Ba3Co8Rh2O17 (space group #166)
functional: r2SCAN
computed band gap: 0.00 eV

Ba15CaCu16O24 (space group Cm)
functional: r2SCAN
computed band gap: 2.17 eV

Y12In11AlS36 (space group #6)
functional: HSE06+D3
computed band gap: 3.01 eV

La15ScSi24O72 (space group #1)
functional: HSE06
computed band gap: 6.12 eV

Zr3InN (space group #221)
functional: HSE06
computed band gap: 0.00 eV

Li2W2O7 (space group #2)
functional: DD-r2SCANH with spin-orbit coupling
computed band gap: 6.48 eV
observed: optical gap = 4.03 eV (powder, absorption onset in UV-Vis diffuse reflectance)

BaRhBi (space group Pnma)
functional: r2SCAN
computed band gap: 0.00 eV

Cu3VTe3Se (space group #160)
functional: HSE06
computed band gap: 1.05 eV

HP-Bi2O3
functional: r2SCAN+rVV10
computed band gap: 2.04 eV
observed: Bi2O3 (P21/c): band gap = 2.9 eV

PbGeF6 (space group R-3)
functional: PBE0
computed band gap: 7.48 eV

zircon-type LuVO4 (space group I41/amd)
functional: an optimally tuned hybrid with spin-orbit coupling
computed band gap: 5.11 eV
observed: band gap = 3.76 eV (optical absorption)

Mn4As3 (space group #12)
functional: r2SCAN
computed band gap: 0.00 eV

RbKAg2 (space group #63)
functional: r2SCAN+rVV10
computed band gap: 0.00 eV

Sr3Ta4O12F2 (space group R-3m)
functional: HSE06
computed band gap: 4.96 eV

PrMnO4 (space group #14)
functional: r2SCAN
remark: 4f levels left out
computed band gap: 1.39 eV

InTaO4 (space group #12)
functional: HSE06
computed band gap: 5.18 eV

Ag3BiTe4 (space group #12)
functional: HSE06
computed band gap: 0.00 eV

Mn7Si3O14 (space group #4)
functional: HSE06
computed band gap: 2.20 eV

Ca2SbH (space group #129)
functional: HSE06 with spin-orbit coupling
computed band gap: 0.91 eV

In17CrMo3O36 (space group #1)
functional: HSE06
computed band gap: 3.04 eV

TbGaSn2O7 (space group #14)
functional: HSE06
remark: 4f levels left out
computed band gap: 3.76 eV

Tl3AgTe2 (space group P21/c)
functional: HSE06
computed band gap: 0.91 eV

Ca3TeO6 (space group #14)
functional: DD-r2SCANH with spin-orbit coupling
computed band gap: 7.02 eV

Ag2TeF6 (space group #136)
functional: HSE06
computed band gap: 3.98 eV